First-principles data

terbium iron garnet (Tb3Fe5O12) by HSE06+D3 (remark: 4f levels left out) => theoretical band gap Eg 3.14 eV
orthorhombic Ba5(BO3)3F (Pnma), r²SCAN-relaxed geometry by DD-RSH-CAM with spin-orbit coupling => theoretical direct band gap 7.73 eV [expt.: optical gap = 5.42 eV (orthorhombic, Sr5(BO3)3F type, single crystal, 80 K, optical absorption)]
cubic PdGa (P213) by B3LYP => volume 15.8 Å3/atom [expt.: volume = 14.68 Å³/atom (295 K, diffraction)]
rock-salt KCl (Fm-3m) by BEEF-vdW => P-wave velocity 4.01 km/s, transverse sound velocity vt 2.28 km/s, TD 229 K [expt.: longitudinal speed of sound = 3.915 km/s (NaCl structure, polycrystal, derived from elastic constants and density, VRH average), transverse speed of sound = 2.18 km/s (sylvite, isotropic polycrystalline average), Debye temperature = 227 K (from elastic constants at ordinary temperatures)]
orthorhombic Ag2GeS3 (Cmc21) by DFT (r2SCAN) => volume 22.4 Å3/atom [expt.: volume = 22.06 Å³/atom (diffraction)]
cerussite (lead carbonate) (Pnma) by revTPSS => a 6.136 Å, lattice parameter b 5.186 Å, length of lattice vector c 8.549 Å [expt.: a = 5.182, b = 8.495, c = 6.144 Å (aragonite type, single crystal, 300 K, Pmcn setting, single-crystal XRD, on the paper's own axes)]
full-Heusler Ni2NbSn by BEEF-vdW => a 6.224 Å [expt.: a = 6.179 Å (diffraction)]
Li2WO4 (R-3) by PET-MAD (a learned potential that was trained on r2SCAN), at its own relaxed structure and not DFT's => volume 13.5 Å3/atom [expt.: volume = 13.61 Å³/atom (diffraction)]
orthorhombic Sr2SnS3F2 (Pnma) by DFT (PBEsol) => formation energy -2.21 eV atom⁻¹
orthorhombic CsDyCdSe3 (Cmcm) by B3LYP (remark: 4f levels left out) => theoretical band gap Eg 3.27 eV [expt.: band gap = 2.51 eV (single crystal, (001) face)]
orthorhombic Cs2MgSn3Se8 (P212121) by vdW-DF3-opt2 => volume 32.7 Å3/atom [expt.: volume = 33.29 Å³/atom (293 K, diffraction)]
orthorhombic iridium(III) sulfide (Ir2S3) (Pbcn) by DFT (LDA) => a 8.380 Å, lattice parameter b 5.964 Å, length of lattice vector c 6.085 Å
rocksalt vanadium nitride by DFT (LDA) => isotropic shear modulus 181 GPa, isotropic Young's modulus 466 GPa, ν_iso 0.289, C11 734 GPa, C12 186 GPa, C13 186 GPa [expt.: shear modulus = 159 GPa (isotropic average), Young's modulus = 380 GPa (cubic, 298 K); VN (Fm-3m): Poisson's ratio = 0.256 (film, VRH average of measured elastic constants); VN (cubic, Fm-3m): C11 = 530 GPa (epitaxial single-crystal film on MgO(001), 1.2 um thick, SAW velocity directional variation), C12 = 121 GPa (epitaxial single-crystal film on MgO(001), 1.2 um thick, SAW velocity directional variation)]
monoclinic sodium antimony disulfide by r2SCAN, corrected for spin-orbit coupling => formation energy -0.80 eV atom⁻¹
cubic YbCd6 (I23) by r2SCAN0 => volume 22.8 Å3/atom [expt.: volume = 22.76 Å³/atom (diffraction)]
α-CsCl (Pm-3m) by HSE06+D3 => isotropic shear modulus 12.0 GPa, isotropic Young's modulus 29.8 GPa, ν_iso 0.245, C11 39.0 GPa, C12 9.8 GPa, C13 9.8 GPa [expt.: shear modulus = 10 GPa (cubic, 293 K, polycrystal average from single-crystal data), Young's modulus = 25 GPa (cubic, 293 K, polycrystal average from single-crystal data), Poisson's ratio = 0.27 (cubic, 293 K, polycrystal average from single-crystal data), C11 = 36.44 GPa (single crystal, 298 K), C12 = 9.2 GPa (single crystal, 293 K, ultrasonic)]
orthorhombic strontium azide (Sr(N3)2) (Fddd) by HSE06+D3 => volume 14.7 Å3/atom
rhombohedral LuCo3 (R-3m) by r2SCAN+D3 => magnetic moment 1.05 μB/atom
α-MoO3 (Pnma) by revPBE+D3 (remark: D3 may have made this false; the highest polar mode's) => TO(Γ) frequency 1023 cm^-1
sulvanite Cu3NbSe4 (P-43m) by r2SCAN0 => a 5.702 Å [expt.: a = 5.655 Å (powder XRD)]
α-zirconium tungstate by vdW-DF2 => C33 133 GPa, C44 25.6 GPa, C66 25.6 GPa [expt.: C44 = 26.2 GPa (alpha, cubic, single crystal, 300 K, pulse-echo ultrasound)]
spinel tricobalt tetrasulfide by DFT (r2SCAN) => Co spin moment 2.00 μ_B
triclinic iron pyroborate (Fe2B2O5) (P-1) by B3LYP => theoretical direct band gap 3.59 eV [expt.: band gap = 3.6 eV (absorption edge from diffuse reflectance)]
trigonal CsTa3O6(SeO3)2 (P-3m1) by r2SCAN+rVV10 => volume 15.3 Å3/atom [expt.: volume = 15.47 Å³/atom (293 K, diffraction)]
tetragonal thulium phosphate (TmPO4) (I41/amd) by PBE0 (remark: 4f levels left out) => theoretical direct band gap 8.88 eV
YbTe (Fm-3m) by DFT (r2SCAN) (remark: the same as without the splitting, since it is a metal in r²SCAN) => ω_max(Γ) with LO-TO splitting 116 cm^-1 [expt.: zone-centre LO phonon = 145 cm⁻¹ (IR)]
L12 Fe3Pt (Pm-3m) by HSEsol => Fe spin moment 3.31 μ_B, Pt spin moment 0.30 μ_B [expt.: ordered moment = 2.7 μB (for Fe), ordered moment = 0.5 μB (ordered fcc, for Pt)]
trigonal cesium hexafluorohafnate (Cs2HfF6) (P-3m1) by RPBE (remark: without LO-TO splitting) => ω_max(Γ) 539 cm^-1
tetragonal EuIr2Si2 (I4/mmm) by rev-vdW-DF2 => volume 17.0 Å3/atom [expt.: volume = 16.78 Å³/atom (diffraction)]
MgNb2O6 (Pbcn) by hybrid DFT (HSE06) => theoretical direct band gap 5.30 eV [expt.: optical gap = 4.2 eV (single crystal, 15 K, optical absorption edge)]
rocksalt potassium hydride by vdW-DF-cx => theoretical band gap Eg 3.53 eV
trigonal calcium hydroxide (Ca(OH)2) (P-3m1) by revPBE+D3 (remark: without LO-TO splitting) => ω_max(Γ) 3719 cm^-1 [expt.: highest zone-centre phonon = 3637 cm⁻¹ (portlandite, powder, FTIR)]